Q: What does MACE-MPA-0 (machine-learned potential) give for B20 NiSi?
A: The cell volume per atom is 11 A^3/atom.
In the lab, NiSi (Pnma) shows a volume of 12.15 Å³/atom (diffraction).

Q: What does PBEsol give for CsCl-type KBr?
A: The cell volume per atom is 30 A^3/atom.
Measurements on KBr (Fm-3m) find a volume of 35.69 Å³/atom (diffraction).

Q: What does r2SCAN give for KLaSiS4 (space group P21/m) (+1.2% biaxial strain in the (001) plane)?
A: The cell volume per atom is 26 A^3/atom.

Q: What does PBEsol give for As3 Bi1 Sn6 (space group R3̄m, rhombohedral)?
A: The cell volume per atom is 32 A^3/atom.